First-principles data

According to DFT (PBE), LaHBr2 (P6_3/mmc, No. 194) has a mean atomic volume of 29 Å³/atom.
At the DFT (PBE) level, Ge (P6_3/mcm, No. 193) shows a mean atomic volume of 19 Å³/atom. Experiment gives Ge (Fd-3m) a volume of 22.63 Å³/atom (diffraction).
According to DFT (PBE), ErRuSi (Pnma, No. 62) has a mean atomic volume of 18 Å³/atom.
At the DFT (r2SCAN) level, LuHfSn4 (I4_1md, No. 109) shows a mean atomic volume of 24 Å³/atom.
At the r2SCAN+rVV10 level, HgSe (I4/m) shows a mean atomic volume of 31 Å³/atom. In the lab, HgSe (F-43m) shows a volume of 28.15 Å³/atom (diffraction).
According to DFT (r2SCAN), HfTaN3 (R-3) has a mean atomic volume of 12 Å³/atom.
According to r2SCAN+D4, Au3TeBr (R3m, No. 160) has a mean atomic volume of 28 Å³/atom.
According to DFT (r2SCAN), LuPt6AgB2 (P6/mmm, No. 191) has a mean atomic volume of 15 Å³/atom.
According to HSE06+D3, ZnIn2Te4 (Fd-3m) has a mean atomic volume of 30 Å³/atom.
At the DFT (r2SCAN) level, La3CrN3 (P63/m) shows a mean atomic volume of 18 Å³/atom.
At the DFT (r2SCAN) level, Ra3MoO6 (C2/m, No. 12) shows a mean atomic volume of 18 Å³/atom.
At the DFT (r2SCAN) level, IrSbP (P2_13, No. 198) shows a mean atomic volume of 19 Å³/atom.
According to DFT (r2SCAN), MgPtSi (Pnma, No. 62) has a mean atomic volume of 16 Å³/atom.
At the DFT (r2SCAN) level, SrBiF7 (P21) shows a mean atomic volume of 17 Å³/atom.
At the DFT (r2SCAN) level, CaRu4Zn2Ge2 (I4/mmm, No. 139) shows a mean atomic volume of 16 Å³/atom.
At the DFT (PBE) level, Pu2Tc3Ru3B4 (P6/mmm) shows a mean atomic volume of 13 Å³/atom.
At the HSEsol level, chalcopyrite CuBSe2 (I-42d) shows a mean atomic volume of 16 Å³/atom.
At the DFT (r2SCAN) level, FeAlF6 (Fm-3m) shows a mean atomic volume of 13 Å³/atom.
At the DFT (r2SCAN) level, Y3UOs4 (Im-3m, No. 229) shows a mean atomic volume of 20 Å³/atom.
According to r2SCAN+U, LuFeO3 (R3c) has a mean atomic volume of 12 Å³/atom. Measurements on LuFeO3 (Pnma) find a volume of 10.94 Å³/atom (diffraction).
At the DFT (r2SCAN) level, TlAcO3 (Pnma, No. 62) shows a mean atomic volume of 16 Å³/atom.
At the DFT (PBE) level, Sc2Ir5Ga3 (R-3m, No. 166) (treated as non-magnetic) shows a mean atomic volume of 15 Å³/atom.
At the DFT (PBE) level, CeRhSb (Pnma, No. 62) shows a mean atomic volume of 22 Å³/atom. Experiment gives CeRhSb (Pnma) a volume of 22.42 Å³/atom (293 K, diffraction).
According to r2SCAN+U, ZnMn3O4 (P6_3mc, No. 186) has a mean atomic volume of 13 Å³/atom.